DFT results

δ-AlO(OH) (#31); G₀W₀@r²SCAN; smallest vertical quasi-particle gap at the G₀W₀ level with an r²SCAN reference: 9.47 eV; offset of the smallest direct gap above the band gap in G0W0 starting from r2SCAN: 0.00 eV
perovskite NdGaO3; G₀W₀@r²SCAN (remark: 4f levels left out); smallest vertical quasi-particle gap at the G₀W₀ level with an r²SCAN reference: 6.21 eV; offset of the smallest direct gap above the band gap in G0W0 starting from r2SCAN: 0.12 eV [experimental value: smallest direct gap = 6.29 eV (generalized ellipsometry)]
KScTe2 (#166), start: r²SCAN; G₀W₀@r²SCAN; smallest vertical quasi-particle gap at the G₀W₀ level with an r²SCAN reference: 2.74 eV; offset of the smallest direct gap above the band gap in G0W0 starting from r2SCAN: 0.62 eV
Sr4Ca2Se3Cl6 (#157), start: r²SCAN; G₀W₀@r²SCAN; smallest vertical quasi-particle gap at the G₀W₀ level with an r²SCAN reference: 5.80 eV; offset of the smallest direct gap above the band gap in G0W0 starting from r2SCAN: 0.12 eV
9R-BaSiO3; G₀W₀@r²SCAN; smallest vertical quasi-particle gap at the G₀W₀ level with an r²SCAN reference: 6.65 eV; offset of the smallest direct gap above the band gap in G0W0 starting from r2SCAN: 0.28 eV
ordered BeTe0.25Se0.75 (#160), start: r²SCAN; G₀W₀@r²SCAN; smallest vertical quasi-particle gap at the G₀W₀ level with an r²SCAN reference: 4.10 eV; offset of the smallest direct gap above the band gap in G0W0 starting from r2SCAN: 0.91 eV
NaReN2 (P63/mmc), start: r²SCAN; G₀W₀@r²SCAN; smallest vertical quasi-particle gap at the G₀W₀ level with an r²SCAN reference: 2.79 eV; offset of the smallest direct gap above the band gap in G0W0 starting from r2SCAN: 1.78 eV
ScOF (#29); G₀W₀@r²SCAN; smallest vertical quasi-particle gap at the G₀W₀ level with an r²SCAN reference: 7.51 eV; offset of the smallest direct gap above the band gap in G0W0 starting from r2SCAN: 0.08 eV